Simulation summary

According to HISS, In4Al3NP6 (R3m) has a calculated smallest direct gap of 0.811 eV and a hole mass (harmonic mean over directions) of 0.309 m_e. According to MGGAC, magnesium zinc oxide (MgZnO2) (I4_1/amd) (-0.8% strain applied along the [001] axis) has a calculated smallest direct gap of 4.242 eV. As measured, MgZnO2 (alloy, P63mc) has a band gap of 4.5 eV (film). According to HSE06 hybrid DFT, the Mg-Tl-Bi compound MgTlBi (F-43m) has a calculated smallest direct gap of 0.633 eV. According to GW (G0W0 from r2SCAN), tin silicide (SnSi3) (P-4m2) (+3% strain applied along the [100] axis) has a calculated smallest direct gap of 0.714 eV. According to HSE06 hybrid DFT, RbLiZrF6 (P312) (on the lattice of RbLiTiF6) has a calculated smallest direct gap of 9.519 eV. At the ωB97X level, zinc-blende ZnS (+0.5% biaxial strain parallel to (111)) shows a calculated smallest direct gap of 7.960 eV. As measured, unstrained ZnS (zincblende, F-43m) has a band gap of 3.8 eV (direct). According to PBE0, W3MoSe8 (P-6m2) (-1.2% biaxial strain in the (0001) plane) has a calculated smallest direct gap of 2.598 eV. At the HSE12s+SOC level, tin mercury zinc sulfide (SnHg3ZnS5) (R3m) shows a calculated smallest direct gap of 0.873 eV and a hole mass (harmonic mean over directions) of 0.342 m_e. According to HSE06 hybrid DFT, magnesium nickel thorium nitride (MgNiTh2N4) (Pmm2) (remark: doubtful) has a calculated smallest direct gap of 0.872 eV. According to r2SCAN meta-GGA, MgCdSTe (R3m) has a calculated smallest direct gap of 1.294 eV. At the PBE0-1/3+SOC level, In3GaAl3P7 (R3m) shows a calculated smallest direct gap of 3.004 eV. At the SCAN+rVV10 level, thallium cadmium zinc fluoride (Tl2CdZnF6) (P4/mmm) (8 GPa) shows a calculated smallest direct gap of 4.304 eV. At the r2SCAN+D3(BJ) level, KBrI2 (P6_3/mmc) shows a calculated smallest direct gap of 1.838 eV. At the SCAN level, magnesium cadmium zinc telluride (Mg2CdZnTe4) (P-4m2) shows a calculated smallest direct gap of 1.855 eV. According to DFT-LDA, F (fluorine) (R-3m) (4 GPa) (remark: doubtful: the pseudopotential, basis or grid may have caused an error) has a calculated smallest direct gap of 1.590 eV. At the SCAN0 level, yttrium scandium gallium nitride (YSc6GaN8) (Cmmm) shows a calculated smallest direct gap of 2.245 eV.